When C54 TiSi2 (Fddd) is calculated with rVV10, the lattice constant a is 4.818 Å, the lattice constant b is 8.296 Å and the lattice constant c is 8.578 Å. Measurements on it find a = 4.8, b = 8.268, c = 8.552 Å (diffraction, on the paper's own axes).
We ran GGA-PBEsol on fluorite-type BaF2 and found that its bulk modulus is 62 GPa. When it is measured, the bulk modulus is 57 GPa (cubic, 293 K, polycrystal average from single-crystal data).
We ran GGA-PBE on cubic Sc2O3 and found that its isotropic shear modulus is 80.0 GPa, its isotropic Young's modulus is 207 GPa, its isotropic Poisson's ratio is 0.293, its elastic constant C11 is 266 GPa, its elastic constant C12 is 118 GPa and its elastic constant C13 is 118 GPa. Experiment gives it a shear modulus of 90.52 GPa (sonic resonance), a Young's modulus of 228 GPa (polycrystal, 99.8% dense, ultrasonic pulse-echo) and a Poisson's ratio of 0.288 (polycrystal, 99.8% dense, ultrasonic pulse-echo).
We ran PBE+D3 on LaAu (Pnma) and found that its lattice constant a is 7.473 Å, its lattice constant b is 4.833 Å and its lattice constant c is 5.928 Å. When it is measured, a = 7.605 Å (single crystal, 295 K, single-crystal X-ray diffraction, on the paper's own axes).
When Mn2SiO4 olivine is calculated with revTPSS, the lattice constant a is 10.524 Å, the lattice constant b is 6.258 Å and the lattice constant c is 4.906 Å. In the lab, it shows a = 10.599, b = 6.253, c = 4.901 Å (neutron powder diffraction, on the paper's own axes).
We ran r2SCAN-L on rock-salt PbSe (Fm-3m) and found that its volume is 30 Å³ per atom. Experiment gives it a volume of 28.71 Å³/atom (diffraction).
We ran r2SCAN+D3 on CdP4 (P21/c) and found that its lattice constant a is 5.247 Å, its lattice constant b is 5.139 Å, its lattice constant c is 7.618 Å and its cell angle β is 99.42 degrees. Experiment gives CdP4 (P21/c) a = 5.27, b = 5.19, c = 7.66 Å (X-ray diffraction, on the paper's own axes).
We ran BLYP on chalcostibite CuSbS2 and found that its electronic permittivity is 12.4.